1. ReTiSe4 (#65): DFT (LDA) N(E) within ~0.2 eV of E_F 0.893 states/eV per atom
2. Ta4RhFe3 (#123): PET-OMat-S (machine-learned potential) atomic volume 15 Å³/atom
3. CdSnSTe (P4/mmm): PET-MAD-S 1.6 (machine-learned potential) lowest zone-center optical phonon frequency (negative if imaginary) -132.5 cm-1
4. ZrNbZn6 (#65), P4/mmm ordering: HISS N(E) within ~0.4 eV of E_F 0.380 states/eV per atom
5. AgAl2S4 (#111), (001) biaxial strain, ε = +1.5%: PET-OMat-S (machine-learned potential) E(ε) − E(0) 2.286 meV/atom, average in-plane stress (tensile positive) 1.086 GPa
6. Co2AuSn (P4/mmm), -2% biaxial strain in the (100) plane: PBEsol+SOC net magnetization 0.3 μB per atom
7. hexachlorobenzene (perchlorobenzene), (100) biaxial strain, ε = -0.5%: rVV10 atomic volume 18 Å³/atom
8. C3H6MoN2O6 (#11): r²SCAN+rVV10 atomic volume 10 Å³/atom; vs observed: volume 10.82 Å³/atom (173 K, diffraction)
9. Ta4CrW3N4 (#107), (001) biaxial strain, ε = +3%: DFT-r2SCAN N(E) within ~0.4 eV of E_F 0.324 states/eV per atom, average in-plane stress (tensile positive) 18.17 GPa
10. In2AsSb (#129), starting from the Pmmn structure: DFT-HSE06 (remark: doubtful) N(E) within ~0.2 eV of E_F 0.276 states/eV per atom
11. Mg2Hg3Zn2Te7 (#160): SevenNet-0+D3(BJ) (machine-learned potential) bulk elastic modulus 41 GPa
12. titanium aluminium carbide 312 (#194), -3% biaxial (11-20) strain at constant perpendicular cell length: PET-MAD-S 1.6 (machine-learned potential) E(ε) − E(0) 29.73 meV/atom, average in-plane stress (tensile positive) -13.25 GPa
13. CrPt5P (P4/mmm), spins ferromagnetic: DFT-r2SCAN calculated band-gap energy 0.0 eV
14. MgHgGe2P4 (#82), under uniaxial strain of +1.2% in the [001] direction: DFT-HSE06 length of lattice vector a 5.705 angstrom, c lattice constant 10.90 angstrom, theoretical density 4.625 g/cm3, ⟨d_NN⟩ 2.386 angstrom, shortest P–neighbor distance in the first coordination shell 2.334 angstrom, longest P–X distance (X = first-shell neighbor) 2.561 angstrom
15. Fe5Sn (#12), ferromagnetic order: DFT-PBEsol atomic volume 12 Å³/atom
16. Mn2Fe5Co3 (P2/m): DFT-r2SCAN (remark: doubtful: it includes the strain energy of another functional's geometry) E_f 0.3 eV atom⁻¹
17. CdNi2Br6 (#162): DFT (LDA) E_f -0.8 eV atom⁻¹
18. UCu2Si2 (#139): optB88-vdW N(E) within ~0.4 eV of E_F 1.186 states/eV per atom, maximum atom-resolved spin moment 2.096 μB; vs observed: ordered moment 2 μB (for U, neutron powder diffraction)
19. Mg3Y2Co2 (#12), (010) biaxial strain, ε = +4.5%: mBEEF N(E) within ~0.2 eV of E_F 0.746 states/eV per atom
20. La4As2SbBi (#10), under uniaxial strain of +1.2% in the [100] direction: DFT-r2SCAN longest As–X distance (X = first-shell neighbor) 3.158 angstrom, average transverse strain -0.334 %
21. NbW2Mo4 (#107): DFT-r2SCAN length of lattice vector a 3.176 angstrom, c lattice constant 22.31 angstrom, theoretical density 12.46 g/cm3, ⟨d_NN⟩ 2.735 angstrom
22. LiNbRhTl (#216): DFT-r2SCAN hole effective mass (harmonic mean over directions) 0.327 m0, Voigt–Reuss–Hill shear modulus 55.54 GPa, VRH Young's modulus 147.9 GPa, second-order elastic constant C11 194.3 GPa, second-order elastic constant C12 122.9 GPa
23. TaRhCo4 (F-43m): optB88-vdW atomic volume 12 Å³/atom
24. Nb2Mo5 (#139), under uniaxial strain of -0.8% in the [110] direction: DFT-PBEsol atomic volume 16 Å³/atom